First-principles data

According to DFT (r2SCAN), Pt3Hg (Pm-3m) (+0.8% biaxial strain in the (111) plane) has a volume per atom of 17 Å3/atom.
At the DFT (PBE) level, W3GeSi5 (Fmm2) (remark: doubtful) shows a DOS within ~0.2 eV of E_F of 0.108 states/eV per atom.
At the DFT (PBEsol) level, rhombohedral BaHgSe₂ (R3̄m, No. 166) shows a computed band-gap energy of 1.8 eV. In experiments on BaHgSe2 (Pmc21), the band gap is 1.56 eV (optical diffuse reflectance spectroscopy).
At the vdW-DF-C09 level, L12 TaIr3 (Pm-3m) (+2.25% biaxial strain in the (001) plane) shows a DOS within ~0.2 eV of E_F of 0.399 states/eV per atom, an average electron speed at the Fermi level of 5.877 10⁵ m/s, a ΔE vs. the undeformed cell of 26.09 meV atom⁻¹ and a half-trace of the in-plane stress tensor (compression negative) of 12.25 GPa.